Calculated properties

- Mg5Li (P-62m): r2SCAN electronic DOS in a window of about ±0.2 eV centered on the Fermi energy 0.309 states/eV per atom, orientationally averaged unscreened plasma frequency 6.019 eV, intraband plasma energy for polarisation parallel to the basal plane 5.881 eV, Drude plasma energy ħω_p along the c axis 6.285 eV, direction-averaged ρλ 13.89 10⁻¹⁶ Ω m², in-plane ρ0 × λ (⊥ c) 14.46 10⁻¹⁶ Ω m²
- Ag₂HgSiS₃Te (Cm): mBEEF average electron effective mass 0.18 m_0
- VMoSi₂Ge₂ (Cm): LDA electronic DOS in a window of about ±0.4 eV centered on the Fermi energy 0.359 states/eV per atom
- NaRhF₆ (R-3): r2SCAN (remark: doubtful: two programs disagree under PBEsol) unit-cell edge length a 5.140 Å [experiment: a = 5.24, c = 14.62 Å (powder XRD)]
- Cs4SiGeS6 (Cm): PET-MAD-S 1.6+D3(BJ) (machine-learned potential) average volume per atom 33.1 Å^3/atom
- MgHgS₂ (P-4m2): GLLB-SC average electron effective mass 0.21 m_0
- KNa₂LaI₆ (R3): PBEsol Voigt–Reuss–Hill shear modulus 3.75 GPa, E_VRH 10.21 GPa, elastic stiffness coefficient c11 16.88 GPa, elastic stiffness coefficient c12 10.66 GPa, elastic stiffness coefficient c13 9.66 GPa
- CsTlSe (C2/m): AM05 ΔEf -0.74 eV per atom